{"compound": "NiAs (nickel monoarsenide)", "system": "slab cut parallel to the (11-20) plane, ~7 Å thick", "method": "PBEsol", "a [Å]": 4.951, "unit-cell parameter b [Å]": 6.236, "average nearest-neighbor distance ⟨d_NN⟩ [Å]": 2.327, "vertical height h between the lowest and highest atoms [Å]": 5.506}
{"compound": "YAl2N3", "space_group": "P21/m", "system": "C substituting for N (next to 3 Al and 3 Y), 1 in 12", "method": "r²SCAN", "a [Å]": 5.670, "unit-cell parameter b [Å]": 3.049, "unit-cell edge length c [Å]": 7.582, "doped-site bond distance d_avg, averaged over the 6 nearest neighbours [Å]": 2.267, "relative variation of the volume per atom [%]": 1.153}
{"compound": "NaAlGe", "space_group": "P4/nmm", "method": "PBE", "a [Å]": 4.191, "unit-cell edge length c [Å]": 7.447, "mass per unit volume [g/cm³]": 3.113, "average nearest-neighbor distance ⟨d_NN⟩ [Å]": 2.811, "shortest interatomic distance [Å]": 2.640, "experiment": "a = 4.163, c = 7.415 Å (anti-PbFCl type, tetragonal, XRD)"}
{"compound": "NaTaN2", "space_group": "R-3m", "method": "r²SCAN", "a [Å]": 3.124, "unit-cell edge length c [Å]": 16.88, "mass per unit volume [g/cm³]": 8.098, "average nearest-neighbor distance ⟨d_NN⟩ [Å]": 2.204, "shortest interatomic distance [Å]": 2.108, "experiment": "a = 3.139, c = 16.925 Å"}
{"compound": "hexagonal WC", "space_group": "P-6m2", "method": "PBE", "a [Å]": 2.920, "unit-cell edge length c [Å]": 2.846, "mass per unit volume [g/cm³]": 15.47, "average nearest-neighbor distance ⟨d_NN⟩ [Å]": 2.206, "W–neighbour distance averaged over the 6 closest atoms [Å]": 2.206, "experiment": "a = 2.9, c = 2.8 Å (hexagonal), density 15.77 g/cm³ (hexagonal, theoretical)"}
{"compound": "Mg4SiGe", "space_group": "R-3m", "system": "lithium substituting for magnesium (next to 1 Ge and 3 Si), +1.6% biaxial strain in the (0001) plane (cubic {111}), 6.25% Li substitution", "method": "PBE", "a [Å]": 4.590, "unit-cell edge length c [Å]": 21.82, "doped-site bond distance d_avg, averaged over the 4 nearest neighbours [Å]": 2.794, "relative variation of the volume per atom [%]": -0.624}
{"compound": "LiCoO2 (lithium cobalt dioxide)", "space_group": "P6_3mc", "method": "PBE", "a [Å]": 2.836, "unit-cell edge length c [Å]": 9.508, "mass per unit volume [g/cm³]": 4.909, "average nearest-neighbor distance ⟨d_NN⟩ [Å]": 1.966, "shortest interatomic distance [Å]": 1.930, "experiment": "a = 2.806, c = 9.52 Å (O2); LiCoO2 (layered, R-3m): density 5.1 g/cm³ (theoretical density)"}
{"compound": "Ni2GeSi", "space_group": "Pmn2_1", "method": "PBE", "a [Å]": 3.394, "unit-cell parameter b [Å]": 5.341, "unit-cell edge length c [Å]": 5.728, "mass per unit volume [g/cm³]": 6.977, "average nearest-neighbor distance ⟨d_NN⟩ [Å]": 2.323, "shortest interatomic distance [Å]": 2.279}
{"compound": "AlB2-type yttrium diboride", "system": "lanthanum substituting for yttrium, 1 in every 8 substituted", "method": "r²SCAN", "a [Å]": 3.310, "unit-cell edge length c [Å]": 3.930, "doped-site bond distance d_avg, averaged over the 12 nearest neighbours [Å]": 2.797, "relative variation of the volume per atom [%]": 2.308}
{"compound": "NbAs (niobium monoarsenide)", "space_group": "P-6m2", "method": "PBE", "a [Å]": 3.421, "unit-cell edge length c [Å]": 3.491}
{"compound": "beta-indium(II) selenide", "system": "lead substituting for indium, Pb doping level: 25%", "method": "PBE+D3(BJ)", "a [Å]": 4.029}
{"compound": "Nb2CN", "space_group": "Pm", "system": "boron substituting for carbon (site 1 of 4), B doping level: 25%", "method": "r²SCAN", "a [Å]": 6.315, "unit-cell parameter b [Å]": 3.156, "unit-cell edge length c [Å]": 8.968, "doped-site bond distance d_avg, averaged over the 6 nearest neighbours [Å]": 2.269, "relative variation of the volume per atom [%]": 1.026}
{"compound": "Cd5S2Se2Te", "space_group": "I-4m2", "method": "PBEsol", "a [Å]": 4.302, "unit-cell edge length c [Å]": 30.03}
{"compound": "Ca2WMoO8", "space_group": "C2", "method": "PBE", "a [Å]": 11.43, "unit-cell parameter b [Å]": 6.547, "unit-cell edge length c [Å]": 4.963, "β (conventional cell) [degrees]": 113.5}
{"compound": "defect chalcopyrite zinc aluminum selenide", "method": "PBE", "a [Å]": 5.627, "unit-cell edge length c [Å]": 10.98, "mass per unit volume [g/cm³]": 4.157, "average nearest-neighbor distance ⟨d_NN⟩ [Å]": 2.434, "Al–neighbour distance averaged over the 4 closest atoms [Å]": 2.425, "experiment": "a = 5.503, c = 10.9 Å (defect chalcopyrite, 298 K), density 4.37 g/cm³ (chalcopyrite type)"}
{"compound": "IrCu5Al6", "space_group": "Pmmm", "system": "Li substituting for Cu (next to 8 Al, 5 Cu and 1 Ir), 1 in 10", "method": "PBEsol", "a [Å]": 2.967, "unit-cell parameter b [Å]": 6.052, "unit-cell edge length c [Å]": 8.703, "doped-site bond distance d_avg, averaged over the 14 nearest neighbours [Å]": 2.743, "relative variation of the volume per atom [%]": 0.454}